Relaxed structures from a DFT study of ZnTe (F-43m) with P on 3.12% of the Te sites (5.6×10²⁰ cm⁻³); periodic array of neutral dopants, at the undoped r2SCAN+rVV10 lattice

They can include metastable forms, forms that only their symmetry keeps from distorting, and reference structures, such as a clean host or a free molecule. Many lattices were held, and may come from another functional.

A doped cell (1 P, 31 Te and 32 Zn atoms), relaxed in r2SCAN on the undoped crystal's lattice:
64
Lattice="12.1628 0 0 0 12.1628 0 0 0 12.1628" pbc="T T T"
Te 1.524 1.524 1.518
Te 7.603 1.523 1.52
Te 4.561 4.56 1.518
Te 10.651 4.558 1.52
Te 1.523 7.603 1.519
Te 7.606 7.605 1.518
Te 4.56 10.65 1.519
Te 10.65 10.649 1.519
Zn 9.131 6.08 3.044
Zn 6.082 9.13 3.044
Zn 3.041 0.004 3.062
Zn 9.144 0.017 3.059
Zn 0.006 3.042 3.062
Zn 6.063 3.03 3.06
Zn 3.029 6.063 3.06
Zn 0.017 9.144 3.059
Te 4.523 1.542 4.599
Te 10.683 1.505 4.598
Te 1.543 4.524 4.599
Te 7.605 4.558 4.565
Te 4.56 7.604 4.563
Te 10.651 7.604 4.565
Te 1.505 10.684 4.599
Te 7.605 10.651 4.566
Zn 6.06 0.005 6.081
Zn 9.147 3.042 6.083
Zn 0.006 6.061 6.082
Zn 6.063 6.063 6.094
Zn 3.043 9.146 6.08
Zn 9.143 9.142 6.094
Zn 0.18 0.18 6.261
Zn 2.859 2.858 6.265
P 1.52 1.518 7.602
Te 7.603 1.524 7.6
Te 4.524 4.523 7.581
Te 10.684 4.526 7.62
Te 1.524 7.604 7.6
Te 7.602 7.603 7.6
Te 4.525 10.683 7.619
Te 10.681 10.682 7.583
Zn 2.862 0.181 8.941
Zn 0.181 2.86 8.941
Zn 9.145 0.006 9.119
Zn 6.06 3.042 9.119
Zn 3.041 6.061 9.118
Zn 9.144 6.065 9.106
Zn 0.005 9.145 9.119
Zn 6.064 9.144 9.106
Te 4.525 1.504 10.602
Te 10.683 1.541 10.605
Te 1.505 4.523 10.602
Te 7.604 4.558 10.635
Te 4.558 7.605 10.635
Te 10.65 7.603 10.636
Te 1.541 10.682 10.604
Te 7.602 10.65 10.635
Zn 0.006 0.004 12.14
Zn 6.064 0.017 12.142
Zn 3.045 3.042 12.14
Zn 9.143 3.03 12.143
Zn 0.017 6.063 12.141
Zn 3.03 9.144 12.143
Zn 6.082 6.083 12.155
Zn 9.129 9.131 12.155
